Computed values

* TiSi2-type titanium digermanide, neutral vacant Ti site, 36-atom host supercell: GGA-PBEsol near-Fermi-level density of states (DOS, window half-width ≈ 0.4 eV) 0.449 states/eV per atom
* TiSi, (001) film, about 10 Å thick: AM05 calculated energy gap 0.00 eV
* HfVO4 [P21], (0 0 1) surface plane, 14.9 Å thick layer: HSE (remark: doubtful: the step to a band edge, which was taken from another method's bands, may not hold here) calculated energy gap 1.96 eV
* GeSiN2O [Cm]: GGA-PBEsol (remark: doubtful: it includes the strain energy of another functional's geometry) formation energy from the elements -1.17 eV per atom
* Mg3Zn2O5 [C2/m], neutral vacant O site (next to 3 Mg and 3 Zn), 30-atom host supercell, chemical potentials taken from the elemental phases: SevenNet-0 (machine-learned potential) E_f 5.54 eV
* tetragonal STO [I4/mcm], neutral Ti antisite on the Sr site, 40-atom host supercell: GGA-PBE (remark: doubtful: the moment doesn't fit the electron count, so bands are partly filled on this k-mesh) calculated maximum bandgap in the neighbourhood of the Fermi energy 2.187 eV, calculated HOMO-LUMO energy gap ΔE_HL 0.000 eV [measured: SrTiO3 (perovskite, I4/mcm): band gap = 3.25 eV (single crystal, 8 K, time-gated photoluminescence)]
* tetragonal WSi2 [I4/mmm], (101) surface, 14.9 Å film: LDA (remark: doubtful: it includes the strain energy of another functional's geometry) specific surface energy 2.47 J m-2
* zirconium carbosulfide MAX phase, C-site P, site fraction 1/8: GGA-PBEsol near-Fermi-level density of states (DOS, window half-width ≈ 0.4 eV) 0.253 states/eV per atom
* In2AlNP2 [P3m1], (11-20) surface plane, 7.7 Å thick layer: GGA-PBEsol electron affinity 4.46 eV
* Al3PAs2 [I-4m2]: GGA-PBE static dielectric constant ε_0 11.2
* alpha-lead dioxide [Pbcn], (1 0 0) surface plane, 7.6 Å thick layer: GGA-PBE calculated smallest valence-to-conduction band gap at the same k-point 0.546 eV
* LiCoPO4 [I-4], (100) surface, 7.1 Å film: GGA-PBEsol (remark: doubtful) specific surface energy 0.68 J m-2